[hybrid DFT (HSE06)] ordered Si0.5Ge0.5O2 [P2221, no. 17], superlattice with a 2 + 2 repeat: calculated energy gap = 6.51 eV
[PBEsol+DMFT] Cu1 S4 V2 [Imm2, no. 44], under 20 GPa: largest persistent d-electron local moment in the paramagnet = 0.268 Bohr magnetons, largest unscreened (instantaneous) d-shell local moment = 1.803 Bohr magnetons, quasiparticle mass enhancement 1/Z = 1.245
[DFT (r2SCAN)] Al2 Ru1 [I4/mmm, no. 139], uniaxial [110] strain of -0.75%: total energy per atom referenced to zero strain = 0.727 meV per atom, applied uniaxial stress (σ > 0 for tension) = -2.308 GPa
[DFT (r2SCAN)] ordered CdS0.75Se0.25 [Cm, no. 8]: lowest q = 0 optical phonon frequency ν_opt (minus sign if imaginary) = 38.07 cm^-1, relative permittivity εr (electronic contribution, averaged over directions) = 5.646, long-wavelength refractive index n∞ averaged over polarisation directions = 2.376 [experimental value: CdS0.75Se0.25 (alloy, P63mc): refractive index = 2.32 (film, transmission)]